| compound | symmetry | case | expt. | method | result |
|---|---|---|---|---|---|
| YSc₂AlN₄ | I-4m2 | - | - | DFT (PBEsol) | mean atomic volume 11.5 Å3/atom |
| Sr3Hf2ZrO9 | P4/mmm | +3% biaxial strain in the (001) plane | - | r2SCAN meta-GGA | calculated bandgap energy 3.81 eV |
| YGaAl₂N₄ | P-42m | - | - | DFT-LDA | hole conductivity effective mass (directional harmonic mean) 1.576 m_e |
| Pb₂ZrTiO₆ | P4mm | (001) in-plane biaxial strain of -3% | - | DFT (PBEsol) | unit-cell parameter a 3.869 Å; c-axis lattice parameter 9.075 Å; ρ 7.939 g cm⁻³; mean nearest-neighbour (NN) spacing 2.038 Å; shortest Ti nearest-neighbour distance 1.751 Å; largest Ti–ligand distance in the first coordination shell 1.751 Å |
| HgZn₇Se₄S₄ | Pm | (001) biaxial strain, ε∥ = +2%, ε⊥ = 0 | - | Stillinger-Weber (force field) | E(ε) − E(0) 9.963 meV per atom; average in-plane stress (tensile positive) 3.488 GPa |
| BaBiO2Cl | Cmcm | on the lattice of PbBiO2Cl | - | DFT-LDA | arithmetic mean of the Voigt and Reuss shear moduli 29.74 GPa; Hill Young's modulus EH 80.10 GPa |
| 14H-SiC | - | (0001) in-plane biaxial strain of -3.6% | unstrained SiC (P3m1): volume = 10.35 Å³/atom (diffraction) | PET-MAD-S 1.6 (machine-learned potential) | mean atomic volume 9.7 Å3/atom |
| AgCrS2 | C2/m | -1.2% biaxial strain in the (001) plane | - | DFT (PBEsol) | unit-cell parameter a 14.59 Å; length of lattice vector b 3.393 Å; c-axis lattice parameter 5.790 Å; ρ 5.221 g cm⁻³; mean nearest-neighbour (NN) spacing 2.330 Å; shortest S nearest-neighbour distance 2.327 Å |
| AlGa₂As₃ | P3m1 | - | - | MACE-MPA-0 (machine-learned potential) | θD from the mean sound velocity 315.5 K |
| Mo₂CoS₄ | C2/m | - | - | DFT (PBEsol) | electronic density of states near the Fermi level (within about 0.2 eV) 0.500 states/eV per atom |
| ordered W₀.₇₅Mo₀.₂₅Te₂ | P-6m2 | - | - | DFT (PBEsol) | calculated direct gap Eg,dir 0.877 eV |
| Gd2O2Se | P-3m1 | +1.5% uniaxial strain along [0001], other dimensions held | - | HSE06 hybrid DFT | maximum spin magnetic moment on a single atom 6.875 μ_B |